Computed values

| formula | symmetry | system | theory | remark | result | experimental value |
|---|---|---|---|---|---|---|
| Ba2Sr2Mg4Si3Ge | I4mm | - | r²SCAN | - | N(E) within ~0.4 eV of EF 0.096 states/eV per atom | - |
| ZnO | F-43m | -2.4% uniaxial strain along [110], other dimensions held | HSE06 | without LO-TO splitting | top zone-centre optical mode 410 cm^-1 | ZnO (P63mc): highest zone-centre phonon = 552 cm⁻¹ (the silent B1 mode, at 10 K, by inelastic neutron scattering, on a single crystal) |
| Ni3In2Ge | P6/mmm, no. 191 | biaxially strained by -0.8% in the (11-20) plane | PET-MAD-S 1.6 (machine-learned potential) | - | lowest ω_opt(Γ) (< 0 if imaginary) 62.14 cm^-1 | - |
| Ga3PAs2 | I-4m2, no. 119 | biaxially strained by -1.2% in the (001) plane | PBE0 | - | calculated minimum vertical band gap 2.499 eV | - |
| Sr2Y | R-3m, no. 166 | keeping the Sr2Ca lattice | r²SCAN | - | nearest-neighbor distance averaged over all atoms 4.025 Å; average distance from the Y site to its 12 nearest neighbors 4.103 Å | - |
| L12 CrNi3 | - | under uniaxial strain of +1% in the [001] direction | SevenNet-l3i5 (machine-learned potential) | - | energy difference ΔE with respect to the unstrained lattice 0.530 meV/atom; uniaxial stress (+ tensile, − compressive) 1.543 GPa | - |
| BaCdBiH | P3m1, no. 156 | - | GGA-PBEsol | - | hole effective mass mh* harmonically averaged over directions 0.179 m₀; G_Hill 23.85 GPa; aggregate Young's modulus Y (VRH) 58.93 GPa; elastic stiffness c11 89.35 GPa; elastic stiffness c12 29.06 GPa | - |
| Ga2AlN2As | Imm2, no. 44 | - | PET-OMat-S (machine-learned potential) | - | lowest ω_opt(Γ) (< 0 if imaginary) 118.3 cm^-1 | - |